cadmium zinc oxide CdZn5O6 [Cm], -4.5% (010) biaxial strain, out-of-plane dimension fixed | HSE06@PBE | calculated smallest direct gap 2.206 eV
ordered Sn0.1Si0.4Ge0.5 [I-4] | optB86b-vdW | calculated smallest direct gap 1.118 eV
ordered YIn0.5Ga0.5O3 [R3] | PBE0 | calculated smallest direct gap 5.354 eV
chalcostibite copper antimony disulfide, (001) plane strained biaxially by -0.8% | PBE+D3(BJ) | calculated smallest direct gap 0.836 eV [measured: unstrained CuSbS2 (orthorhombic chalcostibite, Pnma): smallest direct gap 1.41 eV (powder, UV-VIS-NIR diffuse reflectance)]
titanium dioxide-B | DFT-PBE | calculated smallest direct gap 2.901 eV [measured: TiO2 (anatase, I41/amd): smallest direct gap 3.5 eV]
wurtzite aluminum antimonide, (0001) plane strained biaxially by -3% | DFT-PBE | calculated smallest direct gap 1.252 eV [measured: unstrained AlSb (F-43m): smallest direct gap 2.2 eV]
Sr2GeTiO6 [P-3m1] | BLYP | calculated smallest direct gap 2.439 eV
ordered SnS0.25Se0.75 [Pmm2] | optB88-vdW | calculated smallest direct gap 0.572 eV [measured: SnS0.25Se0.75 (alloy, Pnma): band gap 0.94 eV (300 K)]